Calculated properties

With r2SCAN+U, we obtain for CoV2O6 (I4/mmm) a lead of parallel spins over the best other order of -14 meV per magnetic atom.
Calculations on TlFeCl4 (P21/m) with r2SCAN+U+rVV10 yield a largest atomic moment of 3.89 μB, a magnetisation of 0.00 T and a lead of parallel spins over the best other order of -1.6 meV per magnetic atom.
With the RPA on formation and cohesion (on PBEsol's orbitals), we obtain for Ti4MoSiB2 (I4/mcm) a cohesive energy by the RPA of 5.60 eV per atom.
Calculations on Cs4CaCdSe4 (I-4) with HSE06 hybrid DFT yield a calculated band gap of 2.92 eV.
With GGA-PBE, we obtain for InHfTaO6 (P2_1) a formation energy of -2.66 eV/atom.
With r2SCAN meta-GGA, we obtain for Hf3Ta2N4 (P6_3/mmc) a net magnetic moment of 0.00 μB/atom.
Calculations on chalcopyrite AgInSe2 (I-42d) with HSE06 hybrid DFT yield a formation energy of -0.55 eV/atom. In experiments on it, the formation enthalpy is -241.8 kJ/mol.
Calculations on Li17Sn2Ge (R-3m) with r2SCAN meta-GGA yield a formation energy of -0.26 eV/atom.
Calculations on SnBr2 (I41/amd) with r2SCAN+rVV10 yield a net magnetic moment of 0.00 μB/atom.
With GGA-PBE, we obtain for YH2 (Cmce) a volume of 11.5 Å³/atom. Experimentally, YH2 (Fm-3m) has a volume of 11.71 Å³/atom (diffraction).
Calculations on lambda-LaBO3 with HSE06 hybrid DFT yield a net magnetic moment of 0.00 μB/atom.
With G0W0 with the Bethe-Salpeter equation (from r2SCAN), we obtain for Cs2Pt3S4 (Fmmm) a calculated optical gap by G0W0 and the Bethe-Salpeter equation of 2.24 eV, an energy of the lowest direct exciton by G0W0 and the Bethe-Salpeter equation of 2.33 eV and a calculated binding energy of the exciton that the optical gap counts of 0.56 eV.
With GGA-PBE, we obtain for ErIr3Si2 (Imma) a bulk modulus of 202 GPa.
With DD-r2SCANH, we obtain for NaBeP (Pnma) a calculated band gap of 2.54 eV.
Calculations on Ta2CoC2 (Immm) with r2SCAN meta-GGA yield a largest atomic moment of 0.19 μB, a magnetisation of 0.06 T, a size of the spin polarisation at Fermi level of 3 % and a lead of parallel spins over the best other order of 0.0 meV per magnetic atom.
With r2SCAN+rVV10, we obtain for KH4Cl5 (I4_1md) a density of 1.55 g/cm³ and a cohesive energy of 2.63 eV/atom.
With r2SCAN meta-GGA, we obtain for NaLiB2O4 (I-4) a formation energy of -2.42 eV/atom.
With G0W0@HSE06, we obtain for CsYHgO3 (Cmcm) (start: HSE06) a least direct gap by G0W0 from HSE06 of 4.67 eV and an excess of the least direct gap over the band gap by G0W0 from HSE06 of 0.09 eV.
With DD-r2SCANH with spin-orbit coupling, we obtain for Li2SnSe3 (P-31m) an excess of the least direct gap over the band gap by DD-r2SCANH of 0.34 eV.
With r2SCAN+rVV10, we obtain for BaZrF6 (Cmme) (remark: the crystal is unstable) an energy of hydrolysis to HF of 0.73 eV per H₂O.
Calculations on Ag3Sb (I41/amd) with r2SCAN meta-GGA yield a volume of 20.0 Å³/atom. Measurements on Ag3Sb (Pmm2) find a volume of 18.69 Å³/atom (diffraction).
With r2SCAN+U, we obtain for CrGe2O6 (Amm2) an energy above competing phases of 19 meV/atom.
With r2SCAN+U, we obtain for NiVF8 (P-1) a calculated least direct gap of 1.69 eV.
Calculations on Sc2Pt2Sn (P3m1) with r2SCAN meta-GGA yield a formation energy of -1.13 eV/atom.